Simulation summary

hexagonal ZrTi₂ (P6/mmm, no. 191)
functional: DFT-PBE
electronic density of states near the Fermi level (within about 0.2 eV): 1.075 states/eV per atom
mean magnitude of the group velocity on the Fermi surface: 2.529 10⁵ m/s

Al3NP2 (P3m1), (11-20) surface, 3.6 Å film
functional: PBE+D3(BJ)
electron affinity (EA): 4.10 eV

In₃GaS₄, nanosheet
functional: DFT-PBE
remark: doubtful
VBM depth below vacuum: 6.21 eV

ZrPCl (P3m1), S substituting for Cl, under +0.8% of biaxial strain in the (0001) plane, 1 in 9
functional: DFT (LDA)
calculated largest gap near EF: 1.330 eV
calculated highest occupied to lowest unoccupied eigenvalue gap: 0.000 eV

trigonal ZrSeTe (P3m1, no. 156), nanosheet, 5 monolayers
functional: DFT (LDA)
calculated band-gap energy: 0.00 eV

hexagonal YGa₂ (P6/mmm, no. 191), neutral V_Y defect, supercell of 24 atoms
functional: DFT-PBEsol
average outward movement of the atoms coordinating the defect site: -0.049 angstrom
maximum host-atom displacement: 0.383 angstrom

chalcopyrite silver thioaluminate
functional: DFT-PBEsol
mean atomic volume: 20.7 Å^3/atom
experiment: volume = 20.80 Å³/atom (diffraction)

tetragonal Re₂B (I4/mcm, no. 140), (101) slab, 8.7 Å thick layer
functional: DFT (LDA)
surface energy γ: 3.73 J/m^2

orthorhombic Si₃C₂Ge (Imm2, no. 44), (100) slab, 4.7 Å thick layer
functional: SevenNet-l3i5 (machine-learned potential)
surface energy γ: 1.18 J/m^2

WS2 (P63/mmc), sheet, 5 layers
functional: r2SCAN+rVV10
electron affinity (EA): 4.09 eV
experiment: WS2 (R3m): electron affinity = 3.62 eV (film, 1 layer, inverse photoemission with UPS)

trigonal In₂SeS (P3̄m1, no. 164), nanosheet, 2 monolayers
functional: DFT-HSE06
calculated band-gap energy: 2.03 eV

monoclinic ZnCr₂O₂Se₂ (Cm, no. 8)
functional: DFT-PBEsol
largest atomic spin magnetic moment: 2.499 Bohr magnetons